At the r2SCAN level, Pt4CaNa in F-43m shows a volume per atom of 18.1 Å³ per atom.
According to r²SCAN+rVV10, tetragonal InTe in I4/mcm has a volume per atom of 32.0 Å³ per atom. Experimentally, InTe (Fm-3m) has a volume of 29.22 Å³/atom (diffraction).
At the HSE06 level, Zn2SiO4 in R-3 shows a volume per atom of 12.5 Å³ per atom. When Zn2SiO4 (R-3) is measured, the volume is 12.46 Å³/atom (diffraction).
At the r²SCAN+U+rVV10 level, W4Gd2O15 in P-1 shows a volume per atom of 14.3 Å³ per atom.
At the r2SCAN level, NbLiB4 in P6/mmm shows a volume per atom of 9.3 Å³ per atom.
According to r²SCAN+rVV10, Ga2Ag2Te3Se in C2 has a volume per atom of 28.6 Å³ per atom.
According to r²SCAN+rVV10, ZrOTe in P4/nmm has a volume per atom of 20.0 Å³ per atom.
At the r2SCAN level, Cr in Im-3m (no spin) shows a volume per atom of 11.3 Å³ per atom. Measurements on Cr (Im-3m) find a volume of 11.99 Å³/atom (diffraction).
At the rev-vdW-DF2 level, ZrSe5 in Cmcm shows a volume per atom of 26.2 Å³ per atom.
At the r2SCAN level, HfSc5N4 in C2/m shows a volume per atom of 14.0 Å³ per atom.
According to r2SCAN, Ba5B4O10F2 in C2/c has a volume per atom of 15.1 Å³ per atom. Experimentally, Ba5B4O10F2 (C2/c) has a volume of 15.02 Å³/atom (diffraction).
At the rev-vdW-DF2 level, Sc2N in R-3m shows a volume per atom of 15.7 Å³ per atom.